Calculations on In₄NP₃ (P3m1) with HSE yield a computed band gap of 0.00 eV.
Calculations on ScAl₂N₃ (Imm2) with vdW-DF yield a computed band gap of 2.67 eV.
With GGA-PBEsol, we obtain for SrCaNBr (P6₃mc) a computed band gap of 2.18 eV.
Calculations on MgGeN₂ (R3m) (uniaxial strain ∥ [0001]: -0.5%) with HSE yield a computed band gap of 1.52 eV. When MgGeN2 (Pna21) is measured, the band gap is 4.28 eV (film, optical transmittance).
With PBEsol+SOC, we obtain for Au6SnSb (Fm-3m) a computed band gap of 0.00 eV.
Calculations on IrGe (P213) with r²SCAN yield a computed band gap of 0.00 eV. Experiment gives IrGe (phase not stated) a band gap of 0 eV (a metal, no gap).
Calculations on Pt₂AgS₃ (P-3m1) with LDA (remark: doubtful: the gap is so narrow that the bands may be crossed or inverted) yield a computed band gap of 0.11 eV.
With TASK, we obtain for SrHOI (P63mc) (-3% biaxial strain in the (0001) plane) a computed band gap of 6.01 eV.
Calculations on Ta₂O₅ (Cmmm) (shear strain of +1.2% between the [100] and [010] directions) with HSE yield a computed band gap of 3.63 eV. Experimentally, unstrained Ta2O5 (phase not stated) has a band gap of 3.9 eV.
With HISS, we obtain for HfPt₂ (I4/mmm) a computed band gap of 0.00 eV.
Calculations on MnRhPtIn (F-43m) with AM05 yield a computed band gap of 0.00 eV.
Calculations on HfPt2S4Se2 (P-3m1) (on the lattice of HfSn2S4Se2) with LDA yield a computed band gap of 0.92 eV.
Calculations on Cd₂ZnS₃ (Cmc2₁) with r2SCAN+rVV10 yield a computed band gap of 1.78 eV.
With HSE, we obtain for MgZn₂S₂Te (Imm2) a computed band gap of 2.07 eV.
With HSE, we obtain for AgGaSnO4 (I-4) (on the lattice of AgScSnO4) a computed band gap of 2.37 eV.
Calculations on Hf₂Ti₂Se₅S₃ (P1) with HISS yield a computed band gap of 0.99 eV.
With HISS, we obtain for YCuMnGe2 (I-4m2) (+1.5% uniaxial strain along [110]) a computed band gap of 0.00 eV.
With HSE12, we obtain for CdAl₂Te₂Se₂ (C2) a computed band gap of 2.70 eV.
Calculations on 2H-SiC (P6₃mc) (uniaxial strain ∥ [1-100]: -1.6%) with HSE yield a computed band gap of 3.09 eV. In experiments on unstrained SiC (2H, P63mc), the band gap is 3.2 eV.
With HSE, we obtain for Pd₃AgCu₂ (P-3m1) (shear strain of +1.2% between the [11-20] and [0001] directions) a computed band gap of 0.00 eV.
Calculations on Na₅Ga₂ (R-3m) with HSE yield a computed band gap of 0.00 eV.
Calculations on TiRuAl₆ (P4/mmm) with HSE yield a computed band gap of 0.00 eV.
Calculations on Sn3Ge2Si3 (P3m1) (at 0.5 GPa) with HSE yield a computed band gap of 0.00 eV.
Calculations on Rb₂KPdCl₆ (I4/m) with PBEsol+DMFT yield a computed band gap of 0.55 eV.